First-principles data

Within LDA+U, ordered Sr0.5Ca0.5HfO3 (space group #123) (remark: doubtful) is found to have an orientationally averaged effective hole mass (harmonic average) of 1.246 mₑ.
Within PBE, ScZnAlC2 (space group #115) is found to have an atomic volume of 13.6 Å³/atom.
Within PBEsol, TiSi3C4 (space group P3m1) is found to have an atomic volume of 10.9 Å³/atom.
Within MACE-MPA-0 (machine-learned potential), Li2CdSiSe4 (space group #82) is found to have a compression modulus of 32 GPa.
CaZrO2I2 (space group #99) (pressure: 0.5 GPa) was studied in PBE+D3(BJ) (remark: doubtful), where its orientationally averaged effective hole mass (harmonic average) equals 0.693 mₑ.
Within PET-OMat-S (machine-learned potential), TiVO4 (space group #65) (biaxially strained by +2.4% in the (100) plane, cell otherwise fixed) is found to have an energy relative to the unstrained structure of 20.79 meV atom⁻¹ and a mean in-plane normal stress in the tension-positive convention of 12.37 GPa.
Within LAK, Ti2CN (space group #123) (under biaxial strain of +1.5% in the (100) plane) is found to have a theoretical energy gap of 0.00 eV.
YScAlN3 (space group #156) was studied in SevenNet-l3i5 (machine-learned potential), where its G_Hill equals 92.46 GPa, its E_VRH equals 236.8 GPa, its elastic tensor component C11 equals 301.6 GPa, its elastic tensor component C12 equals 131.6 GPa, its elastic tensor component C13 equals 94.87 GPa and its elastic tensor component C33 equals 376.7 GPa.
RuCuAl4 (space group #97) was studied in PBEsol, where its average DOS within approximately ±0.2 eV of the Fermi level equals 0.509 states/eV per atom.
Within r²SCAN, NbOBr3 (space group C2/m) is found to have an effective mass of electrons of 2.07 mₑ.
HfMoN2 (space group #164) (P-3m1 site ordering, fraction of unlike pairs = 8%) was studied in r²SCAN (remark: doubtful), where its energy per atom referenced to the P3m1 atomic arrangement equals 9.827 meV atom⁻¹.
PbSn4S5 (space group I4/mmm) was studied in PBEsol, where its lattice parameter along the a axis equals 4.081 Å, its cell length c equals 28.87 Å, its mass per unit volume equals 5.817 g cm⁻³, its average nearest-neighbour interatomic distance equals 2.841 Å, its minimum distance from S to its nearest neighbors equals 2.822 Å and its maximum distance from S to its first-shell neighbors equals 2.958 Å. When PbSn4S5 (montesite) is measured, the density is 5.66 g/cm³ (natural, massive; species status uncertain).
SrCeO3 (space group #156) was studied in PBE, where its formation enthalpy equals -3.12 eV atom⁻¹. Experimentally, SrCeO3 (Pnma) has a formation enthalpy of -1687 kJ/mol (298.15 K, solution calorimetry in HCl + KI).
ordered W0.5Mo0.5Se2 (space group #59) (-1.5% strain applied along the [001] axis) was studied in PBE+D3(BJ), where its maximum distance from W to its first-shell neighbors equals 2.533 Å and its mean lateral strain ε_lat equals 0.268 %.
Within PBEsol, ScTaO4 (space group #7) (biaxially strained by +2% in the (010) plane, cell otherwise fixed) is found to have an energy relative to the unstrained structure of 9.121 meV atom⁻¹ and a mean in-plane normal stress in the tension-positive convention of 6.808 GPa.
A sheet of ordered Hf0.5Zr0.5S2 (+0.75% equibiaxial in-plane strain) was studied in PBEsol, where its energy relative to the unstrained structure equals 1.224 meV atom⁻¹ and its mean in-plane 2D stress (positive = tensile) equals 0.700 N/m.
Within PBE, B5N4P (space group #160) (under biaxial strain of -3% in the (0001) plane) is found to have a lattice parameter along the a axis of 2.601 Å, a cell length c of 34.13 Å, a mass per unit volume of 3.514 g cm⁻³, an average nearest-neighbour interatomic distance of 1.594 Å, a minimum distance from N to its nearest neighbors of 1.542 Å and a maximum distance from N to its first-shell neighbors of 1.589 Å.
diamond (C) (under biaxial strain of +1.2% in the (001) plane) was studied in PBE, where its atomic volume equals 5.9 Å³/atom. When unstrained C (Fd-3m) is measured, the volume is 5.67 Å³/atom (diffraction).
Within PBE+U, RbNiAlF6 (space group Imma) is found to have a maximum local spin moment of 1.840 μ_B.
Within revPBE, LaCo2GeSi (space group I4mm) is found to have a theoretical energy gap of 0.00 eV.
TaIrO4 (space group #47) was studied in LDA, where its average DOS within approximately ±0.4 eV of the Fermi level equals 0.382 states/eV per atom.
ordered MgSi0.5Ge0.5O3 (space group #146) was studied in PBE, where its atomic volume equals 9.5 Å³/atom.
ordered ScGa0.5Al0.5O3 (space group #8) was studied in r²SCAN, where its formation enthalpy equals -3.17 eV atom⁻¹.
ordered MgS0.5Se0.5 (space group #216) was studied in PBE, where its formation enthalpy equals -1.33 eV atom⁻¹.
Co3NiSi8 (space group C2/m) (-3.6% uniaxial strain along [001]) was studied in PBE, where its average DOS within approximately ±0.4 eV of the Fermi level equals 0.277 states/eV per atom, its energy relative to the unstrained structure equals 10.59 meV atom⁻¹ and its uniaxial tensile stress (negative in compression) equals -7.373 GPa.
Within PBEsol, CdGeN2 (space group #160) (pressure: 12 GPa) is found to have an atomic volume of 12.5 Å³/atom.
RbCuGaN2 (space group P-4m2) was studied in PET-OMat-S (machine-learned potential) (remark: without LO-TO splitting), where its highest phonon wavenumber at q = 0 (without LO–TO splitting) equals 450 cm^-1.
Within LDA, KLaZr2O6 (space group #121) (pressure: 4.5 GPa) is found to have a lattice parameter along the a axis of 5.603 Å, a cell length c of 8.281 Å, a mass per unit volume of 5.831 g cm⁻³ and an average nearest-neighbour interatomic distance of 2.155 Å.
MoPtSi (space group #216) (constrained to the MoNiSi lattice) was studied in r²SCAN, where its theoretical energy gap equals 0.00 eV.
In2Se (space group I4/mmm) was studied in PBE, where its average DOS within approximately ±0.2 eV of the Fermi level equals 0.201 states/eV per atom and its ⟨vF⟩ equals 5.676 10⁵ m/s.
argutite (GeO2) was studied in PBE, where its G_Hill equals 122.2 GPa, its E_VRH equals 305.0 GPa, its elastic tensor component C11 equals 256.4 GPa, its elastic tensor component C12 equals 140.1 GPa and its elastic tensor component C13 equals 151.7 GPa. As measured, it has a shear modulus of 150.9 GPa (rutile, 293 K, Hill average of single-crystal elastic constants, ultrasonic pulse), a Young's modulus of 378 GPa (tetragonal, isotropic average), a C11 of 337.2 GPa (rutile structure, 298 K), a C12 of 188.2 GPa (rutile structure, 298 K) and a C13 of 187.4 GPa (single crystal, ultrasonics).
Within PBE, Pb2TiSnO6 (space group P4/mmm) is found to have a formation enthalpy of -1.79 eV atom⁻¹.